Calculations on CF$_4$ phase II (at 1 GPa) with r2SCAN+D3(BJ) yield a volume of 11.5 Å³ per atom. In experiments on CF4 (C2/c) at ambient pressure, the volume is 13.28 Å³/atom (diffraction).